Calculated properties

Q: What does HISS give for substitutional zirconium on the lanthanum site (3-fold site) in Pt2La7Te2 (space group Imm2) (1 in every 21 substituted)?
A: The D(E) averaged from about 0.4 eV below to about 0.4 eV above EF is 0.745 states/eV per atom.

Task: estimate the GGA-PBEsol result for substitutional tellurium on the sulfur site (next to 2 Nb and 1 Ta) in a sheet of Nb2TaHfS8 (1 in every 24 substituted).
Answer: substitutional energy 1.1 eV

Q: What does vdW-DF3-opt1 give for the PtCs2H4 (100) surface (space group P4_2/mnm) (12.2 Å thin film)?
A: The ionisation energy is 4.4 eV.

Task: estimate the DFT-LDA result for the GaCrAg2F8 (010) surface (space group Cmmm) (3.8 Å thin film).
Answer: EA 5.3 eV

Task: estimate the r²SCAN result for substitutional aluminum on the zinc site (12-fold site) in Zn3Hf3N (space group Fd-3m) (1 in every 12 substituted).
Answer: D(E) averaged from about 0.4 eV below to about 0.4 eV above EF 0.538 states/eV per atom

Task: estimate the HSE result for the Zn4Cu2La (101) surface (space group I4/mmm) (12.1 Å thin film).
Answer: calculated energy band gap 0.0 eV

Q: What does HSE give for NiCs2Cl5 (space group I4mm)?
A: The magnetization M is 0.1 Bohr magnetons per atom.

Task: estimate the SevenNet-0+D3(BJ) (machine-learned potential) result for a two-dimensional structure of BiSe2 (bismuth diselenide) (space group C2/m) (2L).
Answer: cleaving energy 0.7 J m-2

Task: estimate the HSE result for a (10-11) film of Co5Te6 (about 11 Å thick, with Se for the outermost Te).
Answer: calculated energy band gap 0.0 eV

Task: estimate the r²SCAN result for a sheet of PtSe2 (space group R-3m) (5 layers).
Answer: ionisation energy 5.1 eV

Task: estimate the HSE result for the InAu2Mg3 (110) surface (space group Pmc2_1) (11.9 Å thin film) (remark: doubtful: it includes the strain energy of another functional's geometry).
Answer: surface energy σ 1.0 J m-2

Q: What does HSE give for the Ni8Pt2Fe (100) surface (space group C2/m) (12.3 Å thin film) (remark: doubtful: the cells may be in different spin or electronic states, so their differences needn't come from the stated change)?
A: The magnetization M is 1.0 Bohr magnetons per atom.

Task: estimate the r²SCAN result for the Au8Pt (001) surface (space group I4/mmm) (4.1 Å thin film).
Answer: ⟨dNN⟩ 2.804 Å, vertical distance between the film's topmost and bottommost nuclei 2.201 Å and minimum interatomic distance 2.765 Å

Q: What does GGA-PBEsol give for RhTi2S4 (space group C2/m)?
A: The mean atomic volume is 16 A^3/atom.

Q: What does r²SCAN+rVV10 give for neutral hydrogen at an interstitial site in rock-salt lead polonide (Po-rich environment, 32 atoms per supercell)?
A: The E_form is 1.8 eV.

Task: estimate the GGA-PBEsol result for a neutral Cu vacancy (next to 1 Ag, 3 Au, 2 Cu and 4 Sn) in AgAu3Cu2Sn2 (space group Pm) (32-atom cell).
Answer: mean outward displacement of first-shell atoms from the defect site -0.063 Å and largest host-atom relaxation distance 0.757 Å

Q: What does HSEsol give for the AgLa3O6 (110) surface (space group P2/m) (12.7 Å thin film)?
A: The calculated energy band gap is 2.4 eV.

Q: What does HSE06+D3(BJ) give for Pt4SSe4Te3 (space group Pm) (remark: doubtful: it includes the strain energy of another functional's geometry)?
A: The enthalpy of formation is -0.4 eV/atom.

Task: estimate the DFT-LDA result for a neutral Cu vacancy (next to 4 Al, 3 Cu and 4 Ir) in Ir2Cu3Al3 (space group P3m1) (32-atom cell, from the pure elements) (remark: doubtful: it includes the strain energy of another functional's geometry).
Answer: E_form 0.8 eV

Q: What does HSE give for a two-dimensional structure of TaZr3Se8?
A: The work function is 5.1 eV.

Q: What does DFT-LDA give for Cu substituting for Al in V2AlC MAX phase (space group P63/mmc) (25% Cu)?
A: The D(E) averaged from about 0.4 eV below to about 0.4 eV above EF is 0.556 states/eV per atom.

Task: estimate the r²SCAN result for RhTiP (space group P31m).
Answer: D(E) averaged from about 0.4 eV below to about 0.4 eV above EF 0.612 states/eV per atom

Task: estimate the HSE result for substitutional nitrogen on the oxygen site (site 3 of 6) in AuCsI4O12 (space group C2) (dopant: N, 2.78%).
Answer: calculated largest Eg near the Fermi energy 3.013 eV, calculated E_gap (HOMO-LUMO) 3.013 eV, cell spin magnetic moment 1 μB and maximum spin magnetic moment on a single atom 0.738 μB
In experiments on undoped AuCsI4O12 (C2), the band gap is 2.6 eV.

Q: What does DFT-LDA give for the (0001) surface of Cr3N2 (space group R-3c) (7.1 Å film)?
A: The D(E) averaged from about 0.2 eV below to about 0.2 eV above EF is 0.972 states/eV per atom.